Computed values

GGA-PBEsol predicts that the Fe2 Ni1(103) surface (space group I4/mmm, tetragonal) has a work function of 5.06 eV.

r²SCAN+rVV10 gives Al1 N6 Ta3 (space group C2/m, monoclinic) a formation energy of -1.32 eV per atom.

r²SCAN+rVV10 gives In1 Pb1 Te6 Tl8 (space group I4/m, tetragonal) a shear modulus of 16.3 GPa and a Young's modulus of 42 GPa.

r²SCAN predicts that ThPaZr2Sb2 (space group I4mm) has a bulk modulus of 91 GPa.

r²SCAN+U gives Ni10 O16 Si3 (space group R3̄m, rhombohedral) (remark: the magnetic order is undecided) a net magnetic moment of 0.28 μB per atom.

r²SCAN predicts that Gd3In5O12 (space group P-6m2) has a formation energy of -2.31 eV per atom.

r²SCAN+U predicts that Li5Cu3Mn4O12 (space group C2/m) has a bulk modulus of 129 GPa.

r²SCAN gives CaFeC2 (space group Amm2) a lowest optical vibration at Γ of 212 cm⁻¹ and a highest vibration at Γ, without the longitudinal shift of 1362 cm⁻¹.

r²SCAN predicts that B2 Ni1 (space group P6/mmm, hexagonal) has a centre of the filled Ni d states of -2.75 eV.

r²SCAN+rVV10 predicts that As2 S15 Sc8 (space group P1̄, triclinic) (no spin) has a formation energy of -1.77 eV per atom.

r²SCAN+rVV10 gives CuC (space group Cmcm) a theoretical band gap of 0.00 eV.

PBEsol+DMFT at 600 K with a fixed double counting, paramagnetic gives Ba1 Mn4 O12 (space group Im3̄m, cubic) (double counting: fixed, bands: pbesol, kelvin: 600) a paramagnet's gap by DMFT of 0.0 eV, a mass enhancement by DMFT of 1.72, an electronic heat capacity coefficient γ by DMFT, per formula unit of 54.0 mJ/(mol K²), a paramagnet's largest lasting local moment along one axis by DMFT of 0.90 μB and a largest instantaneous local moment along one axis by DMFT of 2.12 μB.

r²SCAN+rVV10 gives Li5MgSbTe2 (space group Imm2) a shear modulus of 22 GPa and a Young's modulus of 53 GPa.

GGA-PBEsol gives MoPd15Be16 (space group Fm-3m) a density of 8.67 g/cm³, an energy above competing phases of 35 meV/atom and a states at Fermi level of 0.27 per eV per atom.

r²SCAN+rVV10 predicts that Ge1 O4 Sn2 (space group P2₁/c, monoclinic) has a formation energy of -1.60 eV per atom.

r²SCAN+rVV10 predicts that P4 Ru3 (space group P6̄m2, hexagonal) has a net magnetic moment of 0.00 μB per atom.

r²SCAN predicts that HfZr2N4 (space group P63/mmc) has a volume of 13.0 Å³ per atom.

r²SCAN gives bismuth oxide (space group Cmc2₁, orthorhombic) a volume of 19.1 Å³ per atom. As measured, Bi2O3 (P-421c) has a volume of 16.88 Å³/atom (diffraction).

r²SCAN gives Co9 Si1 (space group R3̄m, rhombohedral) a lead of the lowest order, collinear or not, over parallel spins of 0.0 meV per magnetic atom.

HSE predicts that Br2 I2 Pt1 (space group Cmmm, orthorhombic) has a theoretical least direct gap of 1.18 eV.

r²SCAN+rVV10 gives Cu2 Se5 Ta2 (space group P2₁, monoclinic) a net magnetic moment of 0.00 μB per atom.

r²SCAN+rVV10 gives Co1 Se4 Y2 (space group Fd3̄m, cubic) a density of 4.99 g/cm³ and a cohesive energy of 5.07 eV/atom.

r²SCAN+U predicts that Ca1 F6 Mn2 (space group P3̄m1, trigonal) has a bulk modulus of 105 GPa.

r²SCAN gives the Lu1 Ru1(110) surface (space group Pm3̄m, cubic) a surface energy of 1.88 J/m².

r²SCAN predicts that NaSbF6 (space group Fm-3m) has a formation energy of -2.72 eV per atom. In the lab, it shows a formation enthalpy of -2060 kJ/mol (298 K).

r²SCAN+rVV10 predicts that Ag3 Ga1 I4 (space group P6₃/mmc, hexagonal) has a volume of 29.8 Å³ per atom.

a fit to the RPA's screening (on r²SCAN's bands) predicts that Mg3MoN4 (space group P1) has an inverse range of the screening of 1.40 Å⁻¹.

PET-MAD, harmonic, on a structure that the potential relaxed and DFT didn't predicts that As4 Co3 Sn3 (space group C2/c, monoclinic) has a lowest optical phonon at Γ (negative if imaginary) by a learned potential of 34 cm⁻¹, a highest phonon at Γ without the LO shift by a learned potential of 307 cm⁻¹, a lowest phonon among the waves that double the cell (negative if imaginary) by a learned potential of 19 cm⁻¹, a most imaginary phonon (negative, or 0 if there is none) by a learned potential of 0 cm⁻¹, a top of the phonon spectrum by a learned potential of 307 cm⁻¹ and a mean phonon frequency by a learned potential of 174 cm⁻¹.

r²SCAN+U predicts that LaCo2AlO5 (space group P-1) has a largest atomic moment of 2.60 μB, a magnetisation of 0.00 T and a lead of parallel spins over the best other order of -37 meV per magnetic atom.

r²SCAN+rVV10 gives O1 Rh1 Se1 (space group Iba2, orthorhombic) a formation energy of -0.68 eV per atom.

r²SCAN+U+rVV10 predicts that the Cl6 Fe1 Mo1(112̄0) surface (space group P3̄1m, trigonal) has a surface energy of 0.12 J/m².

r²SCAN+rVV10 gives Ba1 Hg3 O12 Ru2 Sc2 (space group Pn3̄, cubic) a magnetisation with spins free to turn of 0.00 T and a lead of the lowest order, collinear or not, over parallel spins of 88 meV per magnetic atom.